Computed values

With LDA, we obtain for Zn₅Ca (P6/mmm) a V/N of 15.7 Å3/atom.
With PET-OMAD-S (machine-learned potential), we obtain for Ta2Nb2C3 (R3m) a V/N of 12.2 Å3/atom.
Calculations on GaAlSc₄N₆ (C2/m) with PBEsol yield a V/N of 10.5 Å3/atom.
Calculations on Lu3AlO6 (Cm) with PBE yield a V/N of 14.0 Å3/atom.
With PBE, we obtain for Pt₂Pd₃NiSi₃ (Amm2) a V/N of 14.1 Å3/atom.
With PBE, we obtain for MoTa (Cmmm) a V/N of 16.9 Å3/atom.
With PET-OMAD-S (machine-learned potential), we obtain for WGeSi (C2/m) a V/N of 14.1 Å3/atom.
With PET-OMAD-S (machine-learned potential), we obtain for W₄Nb (I4/mmm) a V/N of 16.0 Å3/atom.
With PET-OMat-S (machine-learned potential), we obtain for TiAl (C2/m) a V/N of 16.3 Å3/atom.
With r2SCAN, we obtain for Ta₂SrBa₃O₉ (P-3m1) a V/N of 15.6 Å3/atom. Experimentally, Ta2SrBa3O9 (P63/mmc) has a volume of 16.34 Å³/atom (diffraction).
With PET-OMAD-S (machine-learned potential), we obtain for AlGa₂As₂Sb (Pmn2₁) a V/N of 24.6 Å3/atom.
Calculations on GeSiCSn (R3m) with PET-MAD-S 1.6 (machine-learned potential) yield a V/N of 18.5 Å3/atom.
With PBEsol, we obtain for TaNbN (P31m) a V/N of 13.1 Å3/atom.
Calculations on SiGe (Cmc2₁) with PET-OMat-S (machine-learned potential) yield a V/N of 22.0 Å3/atom.
With AM05, we obtain for SnHfGe₃SiN₈ (Pm) a V/N of 13.4 Å3/atom.
With PET-OMAD-S (machine-learned potential), we obtain for Sn₃Au₈K₂Ge (Fmm2) a V/N of 22.5 Å3/atom.
With PET-OMAD-S+D3(BJ) (machine-learned potential), we obtain for CdZn₃Se₄ (P-43m) a V/N of 23.0 Å3/atom.
Calculations on zircon-type LuPO₄ with PET-OMat-S (machine-learned potential) yield a V/N of 11.6 Å3/atom. When it is measured, the volume is 11.45 Å³/atom (diffraction).
With SevenNet-0 (machine-learned potential), we obtain for B20 MnSi (P2₁3) a V/N of 11.6 Å3/atom. As measured, it has a volume of 11.82 Å³/atom (diffraction).
Calculations on ZnNaH₃ (Pm-3m) with PET-MAD-S 1.6 (machine-learned potential) yield a V/N of 9.7 Å3/atom.
Calculations on PdTa₂S₆ (C2/m) with LDA yield a V/N of 18.0 Å3/atom. When PdTa2S6 (C2/m) is measured, the volume is 19.25 Å³/atom (diffraction).
With PBEsol, we obtain for NiFeMn (I4mm) (remark: doubtful) a V/N of 10.4 Å3/atom.
With PBE, we obtain for molybdomenite (PbSeO₃) a V/N of 16.9 Å3/atom. Experimentally, PbSeO3 (P21/m) has a volume of 15.93 Å³/atom (diffraction).
With MEAM (force field), we obtain for hcp Co (P6₃/mmc) a V/N of 11.1 Å3/atom. As measured, Co (P63/mmc) has a volume of 11.07 Å³/atom (diffraction).